Crystal & Space group & System & Method & Remark & Result & experiment \\
\hline
fluorite-type SrCl₂ & - & - & TASK & - & calculated VBM–CBM gap 7.78 eV & band gap = 7.5 eV (Cl K and L2) \\
monoclinic AlGaPSb & Cc, #9 & - & HSE06 & - & maximum zone-centre vibrational frequency of the computational cell 429.8 cm^-1; ΔE_mix vs. I4̄2d Al₂PSb and I4̄2d Ga₂PSb 2.637 meV/atom & - \\
rhombohedral ordered Sr₁.₇₅Ca₀.₂₅P & R3m, #160 & - & r2SCAN+SOC & - & volume 41.9 Å^3/atom & - \\
tetragonal HfNi₂Si₂ & I4/mmm, #139 & - & HSEsol & - & calculated VBM–CBM gap 0.00 eV & - \\
tetragonal AuIn & I4₁/amd, #141 & - & HSE06 & without LO-TO splitting & ω_max(Γ) 139 cm^-1 & - \\
tetragonal CuPtB₂ & I4̄m2, #119 & at 4.5 GPa & PET-MAD-S 1.6 (machine-learned potential) & - & wavenumber of the lowest-lying optical phonon at the Brillouin zone centre (negative if imaginary) 133.6 cm^-1 & - \\
rhombohedral CuGePS & R3m, #160 & +1.12% shear strain between [1-100] and [11-20] & LDA & - & N(E) within ~0.2 eV of EF 0.078 states/eV per atom & - \\
tetragonal MgZr₃ & I4/mmm, #139 & -0.75% biaxial strain in the (001) plane & HSE06 & without LO-TO splitting & ω_max(Γ) 269 cm^-1 & - \\
rhombohedral Ta₂PtAl₃ & R3̄m, #166 & on the lattice of Ta2CoAl3 & HSE06 & - & N(E) within ~0.2 eV of EF 0.271 states/eV per atom & - \\
cubic Sr₂LuPO₆ & Fm3̄m, #225 & - & MS0 & - & average electron effective mass 0.78 mₑ & - \\
monoclinic Ca₂ZrTiO₆ & C2/m, #12 & - & AM05 & doubtful & orientationally averaged effective hole mass (harmonic average) 2.137 mₑ & - \\
tetragonal ZrTiCu & P4/nmm, #129 & - & vdW-DF2 & - & volume 18.2 Å^3/atom & - \\
Ag2In2GeO6 & C2/m & - & MACE-MPA-0+D3(BJ) (machine-learned potential) & - & bulk elastic modulus 79 GPa & - \\
orthorhombic Ba₃Br₂Cl₄ & Amm2, #38 & - & optB88-vdW & doubtful & orientationally averaged effective hole mass (harmonic average) 1.949 mₑ & - \\
SrCa3O4 & Pm-3m & - & HSE06 & - & calculated VBM–CBM gap 5.02 eV & - \\
orthorhombic InGaAl₂N₄ & Amm2, #38 & - & r2SCAN & - & calculated smallest valence-to-conduction band gap at the same k-point 2.131 eV & - \\